Computed values

TaHfC2 in I41/amd; r²SCAN (remark: 100% if the elements aren't told apart); area fraction of the dominant facet family in the Wulff shape: 67 %
KMgSb in P4/nmm; r²SCAN; net spin moment: 0.00 μB per atom
TaTi3O2 in Cmcm, (010) slab; r²SCAN; surface formation energy: 1.81 J/m^2
NiCo in P4/nmm; r²SCAN; maximum local magnetic moment: 1.97 μ_B; saturation magnetization: 1.40 T; unsigned degree of spin polarisation at E_F: 67 %; energy advantage of parallel spin alignment over the best alternative arrangement: 35 meV per magnetic atom; vs experiment: NiCo (alloy, Fm-3m): saturation moment per atom 1.235 μB (magnetic induction); NiCo (Fm-3m): ordered moment 1.8 μB (for Co, neutron diffraction)
UDyO4 in I41/amd; r²SCAN; atomic volume: 12.6 Å3/atom
W4Nb5CsSi18N36 in Amm2; r²SCAN; atomic volume: 13.6 Å3/atom
AlBePTe in R3m, Si_P; r2SCAN, against HSE06's band edges; E_A − E_V for Si: 0.70 eV; trap depth of the deepest defect level, relative to the nearest band edge: 0.70 eV
π-dysprosium borate, Si_B; the study of a defect in HSE06 (with r2SCAN's lattice and size correction) (remark: 4f levels left out); dopant donor level below the CBM (HSE06): 1.66 eV; HSE06 acceptor ionisation energy of the defect, measured from the top of the valence band: 5.57 eV; HSE06 trap depth of the deepest defect level, relative to the nearest band edge: 1.66 eV
silver gallium diselenide in P-4m2; HSE; theoretical electronic band gap: 0.95 eV; vs experiment: AgGaSe2 (I-42d): band gap 1.8 eV (powder, optical band gap)
Te7O6F30 in P-1; r2SCAN+rVV10; modulus of rigidity (G): 13 GPa; Young's modulus: 32 GPa
SnAlPt in F-43m, (110) slab; GGA-PBEsol; surface formation energy: 1.13 J/m^2
Sr2GeO4 in Fddd; r²SCAN; formation energy from the elements: -2.72 eV/atom
MgIn14TcO24 in P-1; HSE; theoretical direct gap E_g^dir: 2.26 eV
InZn3Co12N3 in P4mm; r²SCAN; ρ_calc: 8.56 g/cm^3; formation energy ΔE_cp relative to the most competing phases: 49 meV atom⁻¹; atomization energy per atom: 4.09 eV/atom; D(E_F): 0.43 per eV per atom
Mn2Rh4GaBi2 in Cmcm; r²SCAN; bulk elastic modulus: 77 GPa
TaSr4O6 in R-3c; r²SCAN; maximum local magnetic moment: 0.21 μ_B; saturation magnetization: 0.00 T; energy advantage of parallel spin alignment over the best alternative arrangement: -31.7 meV per magnetic atom
CrRb3Se4 in Pnma, (001) slab; r2SCAN+rVV10; WF: 3.60 eV
molybdenum monocarbide in I4/m, spin polarization neglected; r²SCAN; ρ_calc: 6.93 g/cm^3; atomization energy per atom: 6.44 eV/atom; D(E_F): 0.525 per eV per atom; vs experiment: MoC (phase not stated): density 8.88 g/cm³ (X-ray)
VTiO3 in R-3; r2SCAN+U; net spin moment: 0.00 μB per atom
monoclinic WCaSr2O6, (001) slab, against: GaN; HSE06, as a correction to r2SCAN (remark: from the mean of two faces 1.3 eV apart; about 1.7 eV more on a face of like energy); IP_HSE06: 6.15 eV; EA (HSE06): 1.45 eV
Mg2Ca6Sb2Te5 in R-3m; r2SCAN+rVV10; theoretical electronic band gap: 1.46 eV
SnCa4S5 in C2/m; DD-r2SCANH with spin-orbit coupling; theoretical electronic band gap: 3.10 eV
Re10Ca9O40 in I-4; r²SCAN; theoretical electronic band gap: 0.00 eV
ZrCa2O4 in Pbam; HSE; theoretical direct gap E_g^dir: 5.47 eV